crystal  symmetry  functional  ε_∞ (r2SCAN)  lab value
monoclinic Ba₂GeAs₂  P2₁/c  r2SCAN meta-GGA  9.98  -
orthorhombic Ag₂SiO₃  Cmc2₁  r2SCAN meta-GGA  4.30  -
hexagonal In₂TeSe  P6̄m2  r2SCAN meta-GGA  7.71  -
monoclinic Cu₂Al₂TeS₃  C2  r2SCAN meta-GGA  6.75  -
tetragonal BaCu₂O₂  I4₁/amd  r2SCAN meta-GGA  5.51  -
tetragonal AgCuZnSiTe₄  I4̄  r2SCAN meta-GGA  10.01  -
sulvanite Cu₃NbTe₄  P4̄3m  r2SCAN meta-GGA  9.40  -
orthorhombic Cd₅OS₄  Cmc2₁  r2SCAN meta-GGA  5.60  -
monoclinic SrLaMgTaO₆  Pc  r2SCAN meta-GGA  4.18  -
Ca6TiO8  Fm-3m  r2SCAN meta-GGA  3.59  -
zinc-blende CdTe  -  r2SCAN meta-GGA  7.53  electronic permittivity = 7.2 (optical dielectric constant)
Al2TeS2  I41md  r2SCAN meta-GGA  5.20  -
rhombohedral CdHfO₃  R3̄  r2SCAN meta-GGA  4.29  -
orthorhombic CdSi₂O₅  Pbam  r2SCAN meta-GGA  3.45  -
jeppeite (K₂Ti₆O₁₃)  -  r2SCAN meta-GGA  4.80  -
zinc-blende BeSe  F-43m  r2SCAN meta-GGA  5.57  electronic permittivity = 6.1